Calculated properties

According to PBE+U, Ba3MnVO7 (space group I4mm) has a ΔH_f of -2.76 eV/atom.

At the HSEsol level, ScGa2AlO6 (space group R3) shows a calculated smallest valence-to-conduction band gap at the same k-point of 5.435 eV.

According to GGA-PBEsol, Cd2Bi (space group P6/mmm) (on the lattice of In2Bi) has a ⟨v_F⟩ of 8.586 10⁵ m/s.

Measurements on SnS1.6Se0.4 (alloy, P-3m1) find an optical gap of 1.9 eV (300 K, piezoreflectance). At the HSE06@PBE level, ordered SnS1.6Se0.4 (space group P-3m1) (P-3m1 ordered phase, 10% dissimilar pairs) shows a calculated bandgap of 1.43 eV.

At the PBE+D3(BJ) level, ordered WS1.5Se0.5 (space group Pmm2) (+2% uniaxial deformation along [001]) shows a volume per atom of 18.3 Å³ per atom.

At the GGA-PBEsol level, T2-Ta5B2Si shows a volume per atom of 13.8 Å³ per atom.

At the PW91 level, hcp palladium (space group P6_3/mmc) (remark: doubtful: the average over energy may be far from the value at the Fermi level itself, and can even change the other way) shows a N(E) within ~0.2 eV of E_F of 2.388 states/eV per atom.

In the lab, MoO3 (Pnma) shows an optical gap of 3.05 eV (direct edge, optical spectra). According to GGA-PBEsol, MoO3-II (space group P21/m) has a calculated bandgap of 1.63 eV.